Computed values

Within rev-vdW-DF2, AlGa₃P₂As₂ (Pm) is found to have a cell volume per atom of 22.2 Å³ per atom.
W₅Nb₃ (Im3̄m) was studied in DFT-PBEsol, where its electronic DOS in a window of about ±0.4 eV centered on the Fermi energy equals 0.492 states/eV per atom, its isotropic shear modulus μ (Hill approximation) equals 113.0 GPa, its E_Hill equals 297.1 GPa, its stiffness matrix element C11 equals 449.9 GPa, its stiffness matrix element C12 equals 177.0 GPa and its stiffness matrix element C44 equals 99.55 GPa.
Al₂Ga₃P₄As (Imm2) was studied in DFT-PBE (remark: without LO-TO splitting), where its highest Γ-point phonon frequency equals 431 cm^-1.
Within B3LYP, the (100) surface of HfTiO4 (C2/m) (18.3 Å film) is found to have a calculated E_gap of 4.00 eV. Measurements on HfTiO4 (orthorhombic, Pbcn) find an optical gap of 3.42 eV (film, as deposited, indirect allowed transition, XPS Hf:Ti 0.48:0.52, optical absorption).
As substituting for N (site 1 of 2) in Ti4AlN3 (P63/mmc) (4.17% As) was studied in DFT-PBE, where its unit-cell parameter a equals 3.024 Å, its lattice constant c equals 23.54 Å, its average of the 6 shortest interatomic distances from the doping site equals 2.318 Å and its per-atom volume change ΔV/V0 equals 2.342 %.
Within DFT-PBE, a neutral Ga-on-Te antisite in Ga2S2Te (I41md) (30-atom cell, from the pure elements) (remark: doubtful: it includes the strain energy of another functional's geometry) is found to have a formation enthalpy of 1.97 eV.
A 2D slab of Mo₄TeSeS₆ was studied in DFT-PBEsol, where its me* equals 0.70 m₀.
In₆P₄SbAs (C2) was studied in DFT (r2SCAN) (remark: doubtful: it includes the strain energy of another functional's geometry), where its mixing energy relative to In₃P₂As and In₃P₂Sb in the C2221 structure equals 5.050 meV/atom.
the ZnHg₂Mg₂Te₅(0 1 0) surface (Cm) (t_film = 4.5 Å) was studied in DFT (r2SCAN), where its E_vac − E_CBM equals 3.34 eV.
Within DFT-PBE, the rutile-type IrO₂(1 0 0) surface (t_film = 11.4 Å) is found to have a nearest-neighbor distance averaged over all atoms of 1.966 Å, a distance between the top and bottom atomic planes of the slab of 11.01 Å and a shortest nearest-neighbor distance of 1.950 Å.
A sheet of Fe2SeTe (P4mm) (2 layers) was studied in rev-vdW-DF2, where its nearest-neighbor distance averaged over all atoms equals 2.432 Å, its geometric thickness (center to center of the outermost atoms) equals 9.651 Å and its mean interlayer distance equals 6.197 Å.
A Ga_Si center in zinc-blende SiGe (F4̄3m) (on 1 of 16 sublattice sites) was studied in DFT (r2SCAN), where its substitutional energy equals 0.15 eV.
Within DFT (r2SCAN), the ZnCdMgO₃(1 0 0) surface (P2₁/m) (t_film = 11.0 Å) is found to have a surface formation energy of 2.02 J/m².
Within PET-MAD-S 1.6 (machine-learned potential), ZnGeAsP (I2₁2₁2₁) is found to have a bulk modulus K of 70 GPa.
the C54-TiSi₂(0 0 1) surface (t_film = 4.3 Å) was studied in DFT (r2SCAN), where its work function Φ equals 3.90 eV. Experiment gives TiSi2 (Fddd) a work function of 4.53 eV (photoemission in ultrahigh vacuum).
A sheet of gamma-InSe (R3m) (1 layer) was studied in HSE06@PBE, where its calculated smallest valence-to-conduction band gap at the same k-point equals 2.397 eV. Experimentally, bulk InSe (rhombohedral, R3m) has a smallest direct gap of 1.35 eV.
Within optB86b-vdW, a 2D slab of Sn₂S₃Se (Cm) (2-layer slab) (remark: doubtful) is found to have an ionization potential (IP) of 6.29 eV.
Within DFT-PBE, the GaScO₃(0 0 1) surface (C2/m) (t_film = 17.6 Å) is found to have a calculated smallest valence-to-conduction band gap at the same k-point of 2.484 eV.
the BAlAsSb(112̄0) surface (R3m) (t_film = 7.8 Å) was studied in HSE03, where its ionization potential (IP) equals 5.31 eV.
Within PBE+D3(BJ), a 2D slab of GaInSSe (R3m) (2-layer slab) is found to have an E_vac − E_CBM of 4.62 eV.
A neutral O interstitial in LiBO2 (I-42d) (32-atom cell) was studied in DFT-PBEsol, where its greatest distance moved by any host atom equals 0.684 Å.
Within DFT-PBEsol, a C_N center in a sheet of BN (on 1 of 16 sublattice sites) is found to have a substitutional energy of 4.59 eV.
Within DFT-PBE, a neutral Pt-on-Si antisite in Pt4SiGe (Cmmm) (24-atom cell) is found to have an electronic DOS in a window of about ±0.4 eV centered on the Fermi energy of 0.395 states/eV per atom.
the ZnSiO₃(1 0 0) surface (C2/m) (t_film = 11.8 Å) was studied in DFT-PBE, where its nearest-neighbor distance averaged over all atoms equals 1.824 Å, its distance between the top and bottom atomic planes of the slab equals 11.20 Å and its shortest nearest-neighbor distance equals 1.654 Å.